Experimentally, O2Si (P3221) has an optical gap of 8.5 eV (the onset of absorption, not the exciton's peak, at 80 K, by optical absorption, on a single crystal). At the HSE06 level, keatite (O₂Si) ([001] axis strained uniaxially by -0.75%) shows a calculated E_gap of 7.50 eV.